DFT results

| compound | symmetry | case | measured | theory | remark | result |
|---|---|---|---|---|---|---|
| Ni3Te4 | R-3m | - | - | WC | - | density of states within about 0.2 eV of the Fermi level 0.767 states/eV per atom |
| PbZnTe2 | R-3m | - | - | PBEsol | - | formation energy -0.23 eV per atom |
| Ti3Pd2PtGe2Si | Amm2 | - | - | MS-B86bl | - | density of states within about 0.2 eV of the Fermi level 0.499 states/eV per atom |
| Fe2MnPd | Fm-3m | at 5 gigapascals | - | HSE06 | - | magnetic moment 2.65 μB per atom |
| Li2FeBr5 | Cm | - | - | vdW-DF-cx | - | magnetic moment 0.00 μB per atom |
| Re3Pt | Pm-3m | - | - | WC | - | density of states within about 0.2 eV of the Fermi level 0.870 states/eV per atom; mean Fermi velocity 4.756 10⁵ m/s |
| Ce3Pt4Ge2Si2 | Immm | at 1.5 gigapascals | - | PET-OMat-S (machine-learned potential) | - | volume 19.6 Å³ per atom |
| CrIr2Ni9 | P4/mmm | on the lattice of CrFe2Ni9 | - | PBEsol+DMFT | doubtful: a control may not isolate what it is meant to, or may not be quite as described | largest lasting moment of a d shell in the paramagnet 2.773 μB; largest instantaneous moment of a d shell 3.241 μB |
| Sc5Ir4Ga | P4/mmm | same cell size and shape as Sc5Co4Ga | - | r2SCAN | doubtful | density of states within about 0.2 eV of the Fermi level 0.216 states/eV per atom |
| InMnGe | P4/nmm | - | - | PET-OMat-S (machine-learned potential) | without LO-TO splitting | highest zone-center phonon 228 cm⁻¹ |
| Ca3In2O6 | I4/mmm | - | - | vdW-DF-cx | doubtful: it includes the strain energy of another functional's geometry | formation energy -2.32 eV per atom |
| Pd4PtNi5 | C2/m | - | - | r2SCAN | - | density of states within about 0.2 eV of the Fermi level 0.977 states/eV per atom; spin polarisation near the Fermi level -72.26 %; largest spin moment on one atom 0.924 μB |
| NbSn2S6 | C2/m | -3% uniaxial deformation along [001] | - | LDA | - | density of states within about 0.2 eV of the Fermi level 0.239 states/eV per atom |
| HgB2GeO6 | R-3 | - | - | MS-PBEl | - | theoretical band gap 2.40 eV |
| Ta2Cr2AlC3 | P63/mmc | +0.5% biaxial strain in the (0001) plane | - | PBEsol | - | theoretical band gap 0.00 eV |
| HfPtNi2Al4 | R3m | - | - | r2SCAN | - | volume 14.6 Å³ per atom |
| Pb3Be3S2Se4 | Cm | -1.5% uniaxial deformation along [010] | - | PBEsol | - | theoretical band gap 0.82 eV |
| Ti2PtSe6 | C2/m | - | - | LDA | - | density of states within about 0.2 eV of the Fermi level 0.254 states/eV per atom |
| ZrTiPd2Si2 | R3m | (11-20) biaxial strain, ε∥ = +2.4%, ε⊥ = 0 | - | r2SCAN | - | onset of strong absorption (10 per μm) 1.559 eV; reflectance at 589 nm 57.17 %; refractive index at 589 nm 5.476; extinction coefficient at 589 nm 3.033; refractive index at 193 nm 1.426; extinction coefficient at 193 nm 2.683 |
| Ti3Fe4Ga | P4/mmm | ε_biax = +4.5% in the (001) plane | - | PET-OMat-S (machine-learned potential) | - | volume 13.5 Å³ per atom |
| C11H6ClO3P | P-1 | at 3 gigapascals | C11H6ClO3P (P-1) at ambient pressure: volume = 11.48 Å³/atom (143 K, diffraction) | PET-MAD-S 1.6+D3(BJ) (machine-learned potential) | - | volume 9.5 Å³ per atom |
| W2B | I4/mcm | - | volume = 12.26 Å³/atom (diffraction) | MACE-MPA-0 (machine-learned potential) | - | volume 12.3 Å³ per atom |
| BaSrMnZn2As2O2 | I4mm | (001) biaxial strain, ε∥ = +1%, ε⊥ = 0 | - | r2SCAN | - | mean distance to the nearest neighbour 2.450 Å; shortest distance from Sr to its first shell of neighbours 2.634 Å; longest distance from Sr to its first shell of neighbours 2.634 Å |
| CoPt2Cu3 | Pmmm | ε_biax = +0.5% in the (001) plane | - | EAM (force field) | - | energy relative to the unstrained cell 0.457 meV/atom; mean in-plane stress, positive in tension 1.195 GPa |